At the PBE level, Sn3GeSi2N8 (Pm) (+1% biaxial strain in the (100) plane) shows a computed band gap of 1.01 eV.
According to PBEsol, ordered In<sub>0.5</sub>Ga<sub>0.5</sub>N (P-6m2) (in the unit cell of InAlN<sub>2</sub>) has a computed band gap of 0.00 eV. When In0.5Ga0.5N (alloy, wurtzite, P63mc) is measured, the band gap is 1.75 eV (film, 295 K, optical absorption).
According to HSE06, ordered Zr<sub>0.5</sub>Ti<sub>0.5</sub>S<sub>2</sub> (P-3m1) (sheared by +5.4% between the [0001] and [1-100] axes) (remark: doubtful: the step to a band edge, which was taken from another method's bands, may not hold here) has a computed band gap of 0.72 eV.
At the PBEsol level, Bi4TeSe3 (R-3m) (+1% biaxial strain in the (0001) plane) shows a computed band gap of 0.00 eV.
At the PBE+D3(BJ) level, LiPSe<sub>2</sub> (Cm) shows a computed band gap of 0.19 eV.
At the HSE06 level, SiO<sub>2</sub> (C2/c) (-3% axial strain in the [010] direction) shows a computed band gap of 7.57 eV. Experiment gives unstrained SiO2 (amorphous, fused silica) a band gap of 9.0 eV (298 K).
At the PBE level, La2YAl3O9 (Cmmm) (+1.6% biaxial strain in the (001) plane) shows a computed band gap of 2.97 eV.
At the HSE06 level, Na<sub>2</sub>Cu<sub>4</sub>S<sub>3</sub> (C2/m) shows a computed band gap of 0.81 eV.
At the rSCAN level, TaNbO<sub>5</sub> (Pmm2) (sheared by +3.6% between the [100] and [010] axes) shows a computed band gap of 2.41 eV.
According to PBEsol, Si<sub>3</sub>GeSn<sub>2</sub> (Cm) (-2.25% axial strain in the [001] direction) has a computed band gap of 0.00 eV.
According to BLYP, Co<sub>5</sub>Ag<sub>6</sub>Ir (P3m1) has a computed band gap of 0.00 eV.
At the rev-vdW-DF2 level, MgZnSSe (P3m1) (at 3 GPa) shows a computed band gap of 1.95 eV.
At the PBEsol level, LiMgIn<sub>2</sub> (F-43m) (pressurized to 1.5 GPa) shows a computed band gap of 0.00 eV.
According to HSE06@PBE, CdInAlO<sub>4</sub> (Imma) has a computed band gap of 2.86 eV.
At the HSEsol level, Sr<sub>2</sub>TiSnO<sub>6</sub> (P4/mmm) (in the unit cell of Ba<sub>2</sub>TiSnO<sub>6</sub>) shows a computed band gap of 3.17 eV.
According to GW (G₀W₀@LDA), rock-salt KCl (pressurized to 3 GPa) has a computed band gap of 8.48 eV. When KCl (Fm-3m) at ambient pressure is measured, the band gap is 8.5 eV.
According to HSE06@PBE, KBiHf<sub>2</sub>O<sub>6</sub> (Pmm2) has a computed band gap of 4.91 eV.
At the HSE06@PBE level, a 2D slab of SnO shows a computed band gap of 3.40 eV.
According to PBE, VMoC<sub>2</sub> (P4/mmm) (under biaxial strain of +2.25% in the (110) plane) has a computed band gap of 0.00 eV.
At the PBE level, TaNbV2O10 (Pm) (+1% biaxial strain in the (100) plane, other dimensions held) shows a computed band gap of 1.42 eV.
At the LDA level, a 2D slab of GeSc<sub>2</sub>S<sub>2</sub>Te<sub>2</sub> (under an in-plane biaxial strain of +1%) shows a computed band gap of 0.00 eV.
According to GW (G₀W₀@PBE), 2H-CuGaO<sub>2</sub> (P6<sub>3</sub>/mmc) (under biaxial strain of -1.5% in the (0001) plane) has a computed band gap of 1.90 eV. Experiment gives unstrained CuGaO2 (delafossite) an optical gap of 3.6 eV (direct absorption edge).
At the LDA (VWN) level, RuPdNi<sub>2</sub>Ge<sub>4</sub> (Pm) shows a computed band gap of 0.00 eV.
According to WC, VZn<sub>3</sub> (Pm-3m) (under biaxial strain of -1.5% in the (001) plane) has a computed band gap of 0.00 eV.